Ga2PAs (#8) (under uniaxial strain of -0.8% in the [001] direction) was studied in HSE06@PBE, where its theoretical band-gap energy equals 1.68 eV. As measured, unstrained Ga2PAs (alloy, F-43m) has a band gap of 2.0 eV (300 K).